Computed values

## rhombohedral As3P [R-3m, #166], (10-11) surface, 21.7 Å film
SCAN results
WF: 4.5 eV

## monoclinic MnFe2Ni3 [P2/m, #10]
PBE results
magnetization M: 1.5 Bohr magnetons per atom

## trigonal ScAl3O6 [P-3m1, #164], neutral Sc(Al) (5-fold site), 40-atom cell
PBEsol results
mean outward displacement of first-shell atoms from the defect site: 0.123 Å
maximum host-atom displacement: 0.132 Å

## Ge2Sb2Te5 [Cm], (010) surface, 6.1 Å film
PBE results
ionization energy: 4.5 eV

## CoFe [Cmme], (110) surface, 9.1 Å film
PBEsol results
mean nearest-neighbour distance: 2.350 Å
separation of the film's two opposite outermost atomic planes: 7.802 Å
minimum interatomic distance: 2.321 Å

## orthorhombic GaTeCl [Pnnm, #58], 2D form, 2 layers
SCAN results
directionally averaged hole effective mass (harmonic mean): 0.315 mₑ

## orthorhombic GeSc2Se2Te2 [Imm2, #44], (1 0 0) surface, 8.6 Å film
r²SCAN results
electron affinity χ: 4.0 eV

## rock-salt LuBi [Fm-3m], (001) surface, 15.3 Å film
vdW-DF-cx results
WF: 3.9 eV

## monoclinic Ga4AlP2As3 [Cm, #8], Ge(As) (site 2 of 3), 1 in 9
r2SCAN+D3(BJ) results
calculated largest energy gap near the Fermi level: 1.113 eV
calculated electronic gap between occupied and empty levels: 0.000 eV

## trigonal GaAl2Sb3 [P3m1, #156], Zn(Al) (site 1 of 2), 25% Zn
PBE results
unit-cell edge length a: 4.396 Å
cell length c: 10.71 Å
doped-site bond distance d_avg, averaged over the 4 nearest neighbours: 2.662 Å
per-atom volume change ΔV/V_0: -0.955 %

## rutile SnO2
PBEsol results
average volume per atom: 12 Å3/atom
measured: volume = 11.92 Å³/atom (diffraction)

## Ga8TeSe3S4, sheet
r²SCAN results
E_mix (reference: Ga2SeS and Ga2TeS sheets of the same type): 3.253 meV/atom